PBEsol predicts that TaNb5As2P4 [Imm2] (+0.5% biaxial strain in the (001) plane) has a volume of 16.1 Å³/atom.
PBEsol gives LaYO3 [P3m1] a lattice constant a of 3.779 Å, a lattice constant c of 5.912 Å, a density of 6.263 g/cm³, a mean distance to the nearest neighbour of 2.308 Å, a shortest distance from La to its first shell of neighbours of 2.323 Å and a longest distance from La to its first shell of neighbours of 2.582 Å.
PBEsol gives FeCoO2 [P3m1] (uniaxial strain ε = -1.5% along [0001]) (remark: doubtful) a mean transverse strain of 0.514 %.
PBEsol predicts that In5Te3S2 [I4/mmm] ([100] axis strained by -4.5%, remaining dimensions unchanged) has a mean distance to the nearest neighbour of 2.817 Å and a shortest distance from In to its first shell of neighbours of 2.645 Å.
PBE gives Pt4AgLiIn2 [P4/mmm] a density of states within about 0.2 eV of the Fermi level of 0.298 states/eV per atom.
PBE+U predicts that SbFeO2F2 [C2/c] has a volume of 13.9 Å³/atom. In experiments on SbFeO2F2 (C2/c), the volume is 13.15 Å³/atom (293 K, diffraction).
GFN1-xTB (tight binding) predicts that GeSi5C6 [P31m] (remark: without LO-TO splitting) has a top optical phonon of 733 cm-1.
HSE06 gives Ge2SbAlTe5 [P3m1] (P3m1 chemical order, 20% hetero-pairs) a calculated band gap of 0.21 eV.